First-principles data

r2SCAN meta-GGA gives hexagonal AlSi₃C₃ (No. 193) a volume per atom of 11.1 Å^3/atom.

r2SCAN meta-GGA predicts that orthorhombic ThZr₂Pd (No. 63) has a volume per atom of 23.5 Å^3/atom.

r²SCAN+U predicts that monoclinic Cu₂MgPtO₄ (No. 10) has a volume per atom of 11.7 Å^3/atom.

r²SCAN+rVV10 predicts that trigonal Tl₂Ni₃IrTe₆ (No. 164) has a volume per atom of 23.9 Å^3/atom.

r²SCAN+U predicts that tetragonal Cu₂Be₄SiO₈ (No. 132) has a volume per atom of 8.6 Å^3/atom.

r2SCAN meta-GGA predicts that cubic TiPt₂Zn (No. 225) has a volume per atom of 14.9 Å^3/atom.

r2SCAN meta-GGA predicts that tetragonal Mg₄Ag₃ (No. 139) has a volume per atom of 18.6 Å^3/atom.

r²SCAN+rVV10 predicts that BaSe2 (I4/mcm) has a volume per atom of 31.1 Å^3/atom. Experiment gives BaSe2 (C2/c) a volume of 33.10 Å³/atom (diffraction).